Computed values

Q: What does PET-MAD-S 1.6 (machine-learned potential) give for α-MoSi$_2$ in I4/mmm?
A: The volume is 13.3 Å³ per atom.
Measurements on it find a volume of 13.42 Å³/atom (diffraction).

Q: What does DFT-PBE give for PbSi in I-4m2?
A: The formation energy is 0.56 eV per atom.

Task: estimate the DFT (LDA) result for ordered MoS$_{0.5}$Se$_{1.5}$ in Imm2 ((010) biaxial strain, ε$_∥$ = +2%, ε$_⊥$ = 0).
Answer: orientationally averaged effective hole mass (harmonic average) 0.749 mₑ, ΔE vs. the undeformed cell 11.78 meV/atom and mean biaxial stress (tension positive) 4.725 GPa

Q: What does DFT-PBE give for KMo$_3$S$_3$ in P6$_3$/m?
A: The volume is 22.2 Å³ per atom.

Task: estimate the Tersoff (force field) result for ordered Si$_{0.375}$Ge$_{0.625}$ in Cm (+0.5% biaxial strain parallel to (001)).
Answer: ΔE vs. the undeformed cell 0.588 meV/atom and mean biaxial stress (tension positive) 0.866 GPa

Q: What does PET-OMAD-S+D3(BJ) (machine-learned potential) give for GaInSeTe in R3m?
A: The K$_0$ is 35 GPa.

Q: What does DFT-PBE give for N$_2$NiSi in P3m1 (shear strain of +1.5% between the [11$\bar{2}$0] and [0001] directions)?
A: The DOS at the Fermi level is 0.598 states/eV per atom and the average electron speed at the Fermi level is 2.539 10⁵ m/s.

Q: What does rSCAN give for hexagonal diamond Si in P6$_3$/mmc (+2.4% uniaxial strain parallel to [0001])?
A: The volume is 20.5 Å³ per atom.
Experiment gives unstrained Si (Fd-3m) a volume of 20.02 Å³/atom (diffraction).

Task: estimate the DFT-PBEsol result for InGaAsSb in Pmm2 (+3% biaxial strain in the (001) plane).
Answer: a 4.415 Å, lattice parameter b 4.456 Å, c lattice constant 5.930 Å, density 5.426 g cm⁻³, mean distance to the closest neighbouring atom 2.612 Å and shortest As–neighbor distance in the first coordination shell 2.556 Å

Q: What does DFT-PBE give for Fe$_3$Sn$_2$V$_3$ in P$\bar{6}$m2 (+3% uniaxial strain parallel to [0001])?
A: The volume is 14.9 Å³ per atom.

Task: estimate the optB88-vdW result for cubic Laves phase Co$_2$Ti.
Answer: DOS at the Fermi level 1.433 states/eV per atom

Task: estimate the DFT-PBE result for Cs$_2$NbO$_6$Ta in Pmm2 (-2.4% biaxial strain parallel to (001)) (remark: doubtful).
Answer: orientationally averaged effective hole mass (harmonic average) 1.602 mₑ

Task: estimate the DFT-PBEsol result for ordered In$_{0.75}$Al$_{0.25}$N in P3m1.
Answer: volume 14.2 Å³ per atom

Task: estimate the AM05 result for Na2PF in P3 (+1.5% uniaxial strain along [0001]).
Answer: density of states within about 0.4 eV of the Fermi energy 0.388 states/eV per atom

Task: estimate the revPBE+U result for CDyRh$_3$ in Pm$\bar{3}$m.
Answer: volume 14.8 Å³ per atom

Task: estimate the DFT-PBEsol result for a 2D sheet of MoS$_3$TeV (biaxial in-plane strain ε = -2.4%).
Answer: mean distance to the closest neighbouring atom 2.386 Å, out-of-plane distance between the outermost atoms 3.485 Å, shortest Te–neighbor distance in the first coordination shell 2.648 Å and maximum first-shell Te–neighbour separation r$_{max}$ 2.700 Å